First-principles data

1. carbon dioxide (P4_2/mnm), at 2 GPa: HSE theoretical band gap 8.50 eV
2. Fe2TeSeS2 (Pm), +3% biaxial strain in the (100) plane: r²SCAN longest distance from Se to its first shell of neighbours 2.588 Å, strain normal to the (100) plane -1.668 %
3. In2Al3NP4 (R3m): GFN1-xTB (tight binding) shear modulus (Hill average) 26.40 GPa, Young's modulus (Hill average) 70.17 GPa, elastic constant C11 103.0 GPa, elastic constant C12 53.52 GPa, elastic constant C13 43.64 GPa, elastic constant C33 128.8 GPa
4. ZrTiMo2S8 (P-6m2): MS-B86bl theoretical band gap 0.00 eV
5. AlB2-type hafnium diboride (P6/mmm), +2% uniaxial strain along [0001]: GGA-PBEsol lowest optical phonon at the zone centre (negative if imaginary) 437.2 cm⁻¹
6. RhPt2Cu4Ni (I4/mmm), -1.5% biaxial strain in the (001) plane: GGA-PBEsol theoretical band gap 0.00 eV
7. Cu3Bi (R-3m): r²SCAN volume 15.7 Å³/atom
8. CsCl-type TiRu: r²SCAN reflectance at 589 nm 59.54 %, extinction coefficient at 589 nm 3.379, refractive index at 193 nm 0.841
9. InAl2GaSb3As (Pm), +2% biaxial strain in the (001) plane: r²SCAN longest distance from Ga to its first shell of neighbours 2.739 Å, strain normal to the (001) plane -1.276 %
10. CrCo3 (I4/mmm), -1% biaxial strain in the (001) plane: MEAM (force field) energy relative to the unstrained cell 1.544 meV/atom, mean in-plane stress, positive in tension -2.247 GPa
11. La3CeCu2O8 (Amm2), at 4 GPa: HSE theoretical band gap 0.00 eV
12. Nb2V2Si3 (C2/m): GGA-PBEsol (remark: without LO-TO splitting) top optical phonon 449 cm-1
13. TiCo2Sn (P4/mmm), +1% biaxial strain in the (001) plane, other dimensions held: mBEEF density of states within about 0.2 eV of the Fermi level 0.238 states/eV per atom, mean Fermi velocity 5.046 10⁵ m/s, spin polarisation near the Fermi level 48.82 %, largest spin moment on one atom 1.323 μB; vs experiment: unstrained TiCo2Sn (Fm-3m): ordered moment 1.03 μB (for Co, Moment per Co)
14. RbSO4F (P-1): PBEsol+D3 (remark: doubtful: it includes the strain energy of another functional's geometry) energy of formation -1.47 eV/atom
15. TiCrAs2 (Pmc2_1): PET-OMat-S (machine-learned potential) shear modulus (Hill average) 59.03 GPa, Young's modulus (Hill average) 139.5 GPa, Poisson's ratio (Hill average) 0.182, longitudinal speed of sound in a polycrystal 4.975 km/s, transverse speed of sound in a polycrystal 3.102 km/s, elastic Debye temperature 396.6 K
16. Ba2CoPtN (P4/mmm): r²SCAN (remark: not the ground state; doubtful) density 7.971 g/cm³, mean distance to the nearest neighbour 2.504 Å, lattice constant a 5.685 Å, lattice constant c 3.497 Å, mean distance from the Ba site to its 2 nearest neighbours 2.843 Å
17. Cs2MnF6 (P-3m1), +2% biaxial strain in the (0001) plane: LDA largest spin moment on one atom 2.636 μB, energy relative to the unstrained cell 2.147 meV/atom, mean in-plane stress, positive in tension 1.323 GPa
18. C16H30Si2 (P-1), at 1.5 GPa: TASK hole mass (harmonic mean over directions) 2.401 m_e
19. YGaAl2N4 (C2/m): r²SCAN+rVV10 hole mass (harmonic mean over directions) 0.486 m_e
20. Al2SeSCl2 (Pm), +2.4% uniaxial strain along [010], other dimensions held: HSE06+D3 theoretical band gap 4.53 eV
21. Hf2TaS5Te (P3m1): r²SCAN+rVV10 energy of formation -1.46 eV/atom
22. Ti4CoCu (P4/mmm), +1% biaxial strain in the (110) plane: PBEsol+DMFT largest lasting moment of a d shell in the paramagnet 0.313 μB, largest instantaneous moment of a d shell 1.675 μB, mass enhancement of the quasiparticles 1.332
23. BaZrPbO5 (C2/c), +1% biaxial strain in the (100) plane: MACE-MPA-0 (machine-learned potential) energy relative to the unstrained cell 1.884 meV/atom, mean in-plane stress, positive in tension 1.708 GPa
24. monoclinic gallium(III) selenide, -0.5% uniaxial strain along [010]: HSE theoretical smallest direct gap 2.116 eV, energy relative to the unstrained cell 0.130 meV/atom, uniaxial stress, positive in tension -0.225 GPa; vs experiment: unstrained Ga2Se3 (β, Cc): band gap 1.98 eV (300 K, electrical)